Ga2SnTe in I-42d, #122
functional: r2SCAN meta-GGA
electronic permittivity by r2SCAN: 16.76

AgAl2Sc(010) slab in Pnma, #62
functional: r2SCAN meta-GGA
work function: 4.22 eV

CoMgNi in Amm2, #38
functional: DFT (PBEsol)
mean spin polarisation of a current that phonons alone scatter: 71 %
largest spin polarisation along any direction of a current that phonons alone scatter: 76 %
size of the mean spin polarisation of a current that phonons alone scatter: 71 %
phonon-limited resistivity at 300 K along the best direction: 11.70 μΩ cm

AlFeZr in Cmcm, #63
functional: r2SCAN meta-GGA
shear modulus: 79 GPa
Young's modulus: 192 GPa

Ca2Ir2O7 in Fd-3m
functional: r2SCAN meta-GGA
largest atomic moment: 0.19 μB
magnetisation: 0.08 T
size of the spin polarisation at Fermi level: 51 %
lead of parallel spins over the best other order: 4 meV per magnetic atom

Tm2CoIn8 in P4/mmm
functional: r2SCAN meta-GGA
remark: 4f moments left out; the magnetic order is undecided
largest atomic moment: 0.37 μB
magnetisation: 0.00 T
size of the spin polarisation at Fermi level: 0.00 %
lead of parallel spins over the best other order: -1 meV per magnetic atom

Cl8Fe2Mn in C2/m, #12
functional: r2SCAN+U+rVV10
bulk modulus: 12 GPa

C3HgKN3O3 in Pnma, #62
functional: HSE06 hybrid DFT
magnetic moment: 0.00 μB per atom

InSnSb in Imm2
functional: r2SCAN+rVV10
formation energy: 0.00 eV per atom

wurtsalt N2ZnZr
functional: rev-vdW-DF2
formation energy: -1.06 eV per atom

AgGa2NaO4(01-13) slab in P-3m1, #164
functional: r2SCAN meta-GGA
surface energy: 0.96 J/m²

Sc2SnTe4 in C2/m, temperature: 300, mass of: Sn, mass: 72.6
functional: Boltzmann equation in r2SCAN+rVV10, with Sn's mass set to 72.6
remark: without scattering by electrons
mean lattice thermal conductivity at 300 K by the Boltzmann equation in r2SCAN, with one element's mass changed: 1.62 W/(m K)
lattice thermal conductivity in its best direction at 300 K by the Boltzmann equation in r2SCAN, with one element's mass changed: 2.08 W/(m K)
lattice thermal conductivity in its worst direction at 300 K by the Boltzmann equation in r2SCAN, with one element's mass changed: 1.27 W/(m K)
ratio of the best direction's lattice thermal conductivity to the worst's at 300 K by the Boltzmann equation in r2SCAN, with one element's mass changed: 1.64
mean lattice thermal conductivity with one isotope of each element at 300 K by the Boltzmann equation in r2SCAN, with one element's mass changed: 1.63 W/(m K)
lattice thermal conductivity along a at 300 K by the Boltzmann equation in r2SCAN, with one element's mass changed: 1.27 W/(m K)

MoFe2B4 in Immm
functional: r2SCAN, with independent particles
film's extinction coefficient k at 193 nm: 2.18
film's refractive index n at 193 nm: 2.35
thickness for an optical density of 3 at 193 nm: 47 nm

Sb2Te3 in C2/m, #12
functional: HSE06 hybrid DFT
calculated least direct gap: 0.67 eV
calculated band gap with spin-orbit coupling: 0.45 eV
experiment: Sb2Te3 (layered quintuple-layer structure, R-3m): band gap 0.2 eV (scanning tunneling spectroscopy)

NOF in P21/m
functional: optB86b-vdW
formation energy: -0.56 eV per atom

CuSiPS in R3m
functional: HSE06+D3
calculated least direct gap: 2.00 eV
density: 3.73 g/cm³
energy above competing phases: 0 meV/atom